DFT results

formula & space group & theory & remark & maximum zone-center phonon frequency (no LO-TO splitting) [cm-1] & experimental value \\
\hline
monoclinic ZrO2 & P21/c & DFT (r2SCAN) & without LO-TO splitting & 749 & highest zone-centre phonon = 753 cm⁻¹ (monoclinic, powder, Raman spectroscopy) \\